First-principles data

Crystal  Symmetry  Case  measured  Method  Calculated band gap [eV]
trigonal CdHg₄Zn₃S₈  P3m1  -  -  HSE12s  1.1
cubic Cd₃HgSe₄  Pm3̄m  -  -  HSE06  0.0
tetragonal Cu₅InTe  P4/mmm  constrained to the Ni₅InTe lattice  -  OFR2  0.0
2H-indium arsenide  -  uniaxial strain ε = -0.8% along [0001]  InAs (wurtzite, P63mc): band gap = 0.44 eV (nanostructure, 300 K, polarized photocurrent spectroscopy)  LAK  0.3
cubic Cs₂NaAsBr₆  Fm3̄m  -  -  sX-LDA  2.9
tetragonal dihafnium silicide (Hf₂Si)  I4/mcm  +1.2% equibiaxial strain in (001)  -  PBEsol  0.0
cubic ScPdNi₄  F4̄3m  uniaxial strain ε = +1.5% along [110]  -  HSE06  0.0
rhombohedral ZnCrF₆  R3̄  uniaxial strain ε = -2.4% along [0001]  -  HSE06  3.2
tetragonal IrNiCu  I4mm  7.5 GPa  -  MS0  0.0
monoclinic SrH₂PbO₂BrCl  Cm  -  -  evGW0@r²SCAN  5.3
monoclinic YHSSe  P2₁/m  -  -  HSE06  2.6
Pt2Cu3Ni3  Fmmm  -  -  HSE06  0.0